First-principles data

| Formula | Space group | Case | Theory | Result | measured |
|---|---|---|---|---|---|
| 1T-titanium ditelluride | - | -0.5% uniaxial strain along [11-20] | HSE06+D3(BJ) | average volume per atom 24 Å³/atom | unstrained TiTe2 (P-3m1): volume 26.76 Å³/atom (diffraction) |
| InMn2Rh3 | #123 | +1.6% uniaxial strain along [001] | EV93 | electronic density of states near the Fermi level (within about 0.2 eV) 0.650 states/eV per atom; spin polarization near EF 72.12 %; maximum local spin moment 3.535 μB | - |
| lanthanum oxybromide | #129 | on the lattice of YOBr | TASK | computed Eg 5.0 eV | unstrained LaOBr (P4/nmm): band gap 5.35 eV (powder, diffuse reflectance) |
| ZrTe | P-6m2 | -1.2% uniaxial strain along [11-20] | r²SCAN-L | average volume per atom 24 Å³/atom | unstrained ZrTe (P-6m2): volume 23.68 Å³/atom (diffraction) |